Simulation summary

zinc-blende CdTe (F-43m), -1% uniaxial strain along [111]; bond-order (force field); volume 33.9 Å³/atom [lab value: unstrained CdTe (F-43m): volume 34.01 Å³/atom (diffraction)]
Sr3ZrSn2O9 (P-3m1); DFT (PBE); lattice constant a 5.836 Å; lattice constant c 7.152 Å; density 5.789 g/cm³; mean distance to the nearest neighbour 2.223 Å
Co3Pd (Imm2), ferromagnetic (100) planes stacked antiferromagnetically; DFT (PBEsol); magnetic moment 0.00 μB/atom
KSc2TaO6 (P4mm); r2SCAN meta-GGA; volume 12.8 Å³/atom
Sn3N4 (P31c), uniaxial strain ∥ [1-100]: +2.4%; SevenNet-l3i5 (machine-learned potential); energy relative to the unstrained cell 3.675 meV/atom; uniaxial stress, positive in tension 2.864 GPa
B2 NiMn, P = 16 GPa; r2SCAN meta-GGA; volume 11.4 Å³/atom [lab value: NiMn (Pm-3m) at ambient pressure: volume 13.23 Å³/atom (diffraction)]
alpha-Cr2O3, +0.5% biaxial strain parallel to (11-20); DFT (PBEsol) (remark: doubtful: the result may have an error that comes from the set-up or the analysis); electron effective mass 1.65 m_e
CoPt2NiSi4 (Pm); DFT (PBE); volume 13.6 Å³/atom
anti-Ruddlesden-Popper Ca4Sb2O (I4/mmm); RPBE; formation energy -1.66 eV/atom
LaLuO2S (P3m1), +0.75% biaxial strain parallel to (0001); DFT (PBE) (remark: without LO-TO splitting); highest zone-center phonon 676 cm-1
SnGe2SiO8 (P3); SevenNet-0 (machine-learned potential); volume 19.1 Å³/atom
TiTa2NbCo8 (R3m), uniaxial strain ∥ [0001]: -0.8%; DFT (PBEsol); volume 12.1 Å³/atom
SrTaO2Se (P4/mmm); revPBE; density of states within about 0.2 eV of the Fermi level 0.302 states/eV per atom
HfTaTiSi6 (P2); MACE-MPA-0 (machine-learned potential); shear modulus (Hill average) 118.8 GPa; Young's modulus (Hill average) 296.0 GPa; Poisson's ratio (Hill average) 0.245; longitudinal speed of sound in a polycrystal 7.020 km/s; transverse speed of sound in a polycrystal 4.078 km/s; elastic Debye temperature 547.8 K
Sn2Pt2S7Se (Cm), -1.5% uniaxial strain along [100]; optB88-vdW; hole mass (harmonic mean over directions) 0.809 m_e
Sn3SiO8 (Pmmm), -2% biaxial strain parallel to (010); HSEsol; calculated smallest direct gap 2.900 eV
Ti2Ag (I4/mmm), on the lattice of Zr2Ag; DFT (PBEsol); mean Fermi velocity 3.227 10⁵ m/s
SrScCrO4 (Pnma); PBE+U; magnetic moment 0.00 μB/atom
CaZnO2 (P-6m2); r2SCAN meta-GGA; formation energy -2.21 eV/atom
Al2PAs (R3m), -1.2% biaxial strain parallel to (11-20); DFT (PBEsol); static dielectric constant 10.9
Ga4TeSe2S (P3m1), -3.6% biaxial strain in the (0001) plane; r²SCAN+D4; lowest optical phonon at the zone centre (negative if imaginary) 16.74 cm⁻¹
beta-Ge3N4 (P63/m), uniaxial strain ∥ [0001]: +3%; PBEsol0; calculated smallest direct gap 4.084 eV
Zn4SeTe3 (P-4m2); MACE-MPA-0 (machine-learned potential); elastic constant C44 29.61 GPa; Poisson's ratio (Hill average) 0.306; longitudinal speed of sound in a polycrystal 3.783 km/s; transverse speed of sound in a polycrystal 2.001 km/s; elastic Debye temperature 218.5 K
Ba2SrTi3O9 (Cmmm), uniaxial strain ∥ [100]: -1.6%; SevenNet-l3i5 (machine-learned potential); energy relative to the unstrained cell 2.654 meV/atom; uniaxial stress, positive in tension -4.162 GPa